Computed values

formula & space group & system & method & calculated band gap [eV] & experimental value \\
\hline
LiZr₃ & #194 & - & HSE06 & 0.00 & - \\
SrTlClBr₂ & #11 & - & evGW@r2SCAN & 6.00 & - \\
Ag2ZnSiS4 & I-42m & - & HISS & 2.90 & Ag2ZnSiS4 (Pc): optical gap = 3.28 eV \\
Ge₆STe₅ & #12 & - & HSE06 & 0.41 & - \\
In₅AlP₄As₂ & #156 & (0001) plane strained biaxially by +2.4%, remaining dimensions unchanged & r2SCAN & 0.72 & - \\
CsHf₂N₃ & #164 & - & LDA & 0.92 & - \\
Sc₂Te₃ & #15 & - & rev-vdW-DF2 & 0.00 & - \\
CsRb₂BiF₆ & #146 & - & HSE06 & 6.21 & - \\
Al₃BP₃As & #25 & (001) plane strained biaxially by +1%, remaining dimensions unchanged & ωB97X & 6.03 & - \\
YScAl₂N₄ & #12 & - & HSE06 & 1.93 & - \\
NaBeAs & #194 & - & PBEsol & 1.23 & - \\
AuPt & #187 & - & HSE06 & 0.00 & Au0.5Pt0.5 (alloy): band gap = 0 eV (metallic, no gap) \\
fcc Cu & - & +1.5% equibiaxial strain in (110) & HSE06 & 0.00 & unstrained Cu (Fm-3m): band gap = 0 eV (a metal, no gap) \\
hexagonal MoTe₂ & - & -1% [0001] uniaxial strain & PBEsol+DMFT & 0.71 & unstrained MoTe2 (2H, P63/mmc): band gap = 1.0 eV \\
ScTlGeF₆ & #149 & - & HSE06 & 5.52 & - \\
B4P3N & Imm2 & +3% biaxial strain in the (010) plane & DD-RSH-CAM & 0.94 & - \\
CaPAs & #11 & - & PBEsol & 0.00 & - \\
Be6ZnS2Se5 & R3m & - & MS-PBEl & 2.17 & - \\
PdNiO2 & R-3m & -1% biaxial strain in the (0001) plane & r2SCAN+SOC & 0.00 & - \\
SiTe & Cmc21 & - & rVV10 & 0.16 & SiTe (amorphous): optical gap = 1.24 eV (mobility edge to mobility edge transition, pump-probe reflectivity) \\
Ti4Ni3PtGe4 & P-43m & - & MS2 & 0.25 & - \\
Ba₂SrO₃ & #164 & - & r2SCAN & 2.77 & - \\
tetragonal BaPbO₃ & #140 & -2% equibiaxial strain in (100) & PBE0 & 1.11 & - \\
WIr₃ & #221 & - & MS-B86bl & 0.00 & - \\
Ba₃SrAg₄Se₆ & #8 & -1% equibiaxial strain in (100) & HSE06 & 1.98 & - \\
CaBi2HfO6 & R3 & -2.4% biaxial strain in the (0001) plane & r2SCAN & 3.56 & - \\
AuSi & #62 & - & TPSS & 0.00 & - \\
KLiMg3O4 & Cm & - & BEEF-vdW & 3.45 & - \\
Ca2TeO & P4/mmm & - & HSE06 & 2.50 & - \\
Mg3BN3 & P63/mmc & +0.75% biaxial strain in the (0001) plane & r2SCANh & 2.42 & - \\
MnCo₂Ga₃ & #123 & - & PBEsol+DMFT & 0.00 & - \\
TiWB2 & Amm2 & - & PBEsol & 0.00 & - \\